Computed values

formula  space group  system  observed  method  remark  result
antifluorite Rb2Te  Fm-3m  -  -  PBE  -  Poisson's ratio (Hill average) 0.292; longitudinal speed of sound in a polycrystal 2.452 km/s; transverse speed of sound in a polycrystal 1.329 km/s; elastic Debye temperature 117.5 K
L12 ScAl3  Pm-3m  -  shear modulus 68 GPa (L1_2, 298 K), Young's modulus 164.2 GPa (polycrystal, ultrasonic pulse echo), Poisson's ratio 0.201  PET-OMAD-S (machine-learned potential)  -  shear modulus (Hill average) 62.10 GPa; Young's modulus (Hill average) 149.1 GPa; elastic constant C11 158.5 GPa; elastic constant C12 44.96 GPa; elastic constant C44 65.93 GPa; Poisson's ratio (Hill average) 0.200
hexagonal MoP  -  -  volume 14.35 Å³/atom (diffraction)  PW91  -  volume 14.7 Å³ per atom
TiNi2Zr  Fm-3m  on the lattice of TiNi2Al  -  PBEsol  -  mean distance to the nearest neighbour 2.524 Å; mean distance from the Zr site to its 8 nearest neighbours 2.524 Å
tetragonal ordered Ta0.25Nb0.75  P4/mmm  -  -  r²SCAN  -  lowest optical phonon at the zone centre (negative if imaginary) 99.64 cm⁻¹
hexagonal InGaO3  P63/mmc  +1.6% uniaxial strain along [0001]  -  PET-OMat-S (machine-learned potential)  without LO-TO splitting  highest zone-center phonon frequency 606 cm⁻¹
beta-brass (CuZn)  Pm-3m  +1% biaxial strain in the (111) plane  -  r²SCAN  -  density of states within about 0.2 eV of the Fermi level 0.235 states/eV per atom; mean Fermi velocity 13.42 10⁵ m/s; Drude plasma energy (mean over directions) 9.914 eV; Drude plasma energy (in the basal plane) 9.901 eV; Drude plasma energy (along c) 9.940 eV; resistivity times mean free path, ρλ (mean over directions) 7.077 10⁻¹⁶ Ω m²
TaNbMo  P3m1  -  -  PBEsol  -  resistivity at 300 K 9.7 μΩ cm
trigonal Zr2As2S  P-3m1  -  -  PBEsol  doubtful: the cell is unstable against strain in DFT  elastic constant C11 107.2 GPa; elastic constant C12 25.76 GPa; elastic constant C13 8.89 GPa; elastic constant C33 38.88 GPa; elastic constant C44 -106.7 GPa
hcp La  -  -  -  PBEsol  -  density of states within about 0.2 eV of the Fermi level 1.775 states/eV per atom; Drude plasma energy (mean over directions) 5.305 eV; Drude plasma energy (in the basal plane) 5.138 eV; Drude plasma energy (along c) 5.624 eV; resistivity times mean free path, ρλ (mean over directions) 8.302 10⁻¹⁶ Ω m²; resistivity times mean free path, ρλ (in the basal plane) 8.842 10⁻¹⁶ Ω m²
cubic LaYSn6  Fm-3m  -  -  LDA  -  formation energy -0.57 eV per atom
cubic Ti3CdC  Pm-3m  -  -  PET-OMAD-S (machine-learned potential)  -  shear modulus (Hill average) 93.63 GPa; Young's modulus (Hill average) 231.7 GPa; elastic constant C11 301.7 GPa; elastic constant C12 69.77 GPa; elastic constant C44 81.12 GPa; Poisson's ratio (Hill average) 0.237
face-centered cubic Au  -  -  volume 16.88 Å³/atom (293 K, diffraction)  PBE  -  volume 18.2 Å³ per atom
WC-type NbN  P-6m2  -1% uniaxial strain along [11-20]  NbN (Fm-3m): plasma energy 10.6 eV (film, ellipsometry)  LDA  -  density of states within about 0.2 eV of the Fermi level 0.121 states/eV per atom; Drude plasma energy (mean over directions) 1.827 eV; resistivity times mean free path, ρλ (mean over directions) 50.65 10⁻¹⁶ Ω m²; energy relative to the unstrained cell 1.918 meV/atom; uniaxial stress, positive in tension -5.519 GPa
cubic Ca3NSb  Pm-3m  -3% biaxial strain in the (111) plane, other dimensions held  -  PET-OMAD-S (machine-learned potential)  -  energy relative to the unstrained cell 20.67 meV/atom; mean in-plane stress, positive in tension -5.351 GPa
rutile-type SiO2  -  at 8 GPa  SiO2 (stishovite (rutile structure), P42/mnm) at ambient pressure: C11 453 GPa (298 K), C12 211 GPa (298 K); SiO2 (stishovite, P42/mnm): Young's modulus 536.16 GPa (298 K, isotropic aggregate average from single-crystal elastic constants); SiO2 (stishovite, P42/mnm) at ambient pressure: shear modulus 220 GPa  PBEsol  -  hole mass (harmonic mean over directions) 1.197 m_e; shear modulus (Hill average) 220.1 GPa; Young's modulus (Hill average) 540.7 GPa; elastic constant C11 465.3 GPa; elastic constant C12 253.5 GPa
cubic Hf3NbC4  Pm-3m  -  -  PET-OMAD-S (machine-learned potential)  -  shear modulus (Hill average) 164.8 GPa; Young's modulus (Hill average) 404.7 GPa; highest zone-centre vibration of the computed cell 581.7 cm⁻¹; energy of mixing from HfC and NbC in the Fm-3m structure -27.52 meV/atom; Poisson's ratio (Hill average) 0.228; longitudinal speed of sound in a polycrystal 6.291 km/s
cubic CaF2  -  at 20 GPa  CaF2 (Fm-3m) at ambient pressure: volume 13.59 Å³/atom (diffraction)  PBEsol  -  volume 11.4 Å³ per atom
AuAg2Ga  P-6m2  -  -  PET-OMat-S (machine-learned potential)  -  bulk modulus 87 GPa
hexagonal ordered Ta0.5Nb0.5C  P-6m2  -  -  PET-MAD-S 1.6 (machine-learned potential)  without LO-TO splitting  highest zone-center phonon frequency 694 cm⁻¹
antifluorite Li2Se  -  -  volume 18.05 Å³/atom (diffraction)  PBE  -  volume 18.1 Å³ per atom
CsRbCl2  P4/mmm  -  -  PET-OMAD-S (machine-learned potential)  -  shear modulus (Hill average) 7.27 GPa; Young's modulus (Hill average) 18.66 GPa; highest zone-centre vibration of the computed cell 127.1 cm⁻¹; energy of mixing from RbCl and CsCl in the Fm-3m structure 10.48 meV/atom; Poisson's ratio (Hill average) 0.284; longitudinal speed of sound in a polycrystal 2.769 km/s
trigonal ZrNbSi  P3m1  -  -  PBEsol  without LO-TO splitting  highest zone-center phonon frequency 405 cm⁻¹
CsCl-type CaTl  Pm-3m  -  volume 28.47 Å³/atom (diffraction)  vdW-DF  -  volume 31.3 Å³ per atom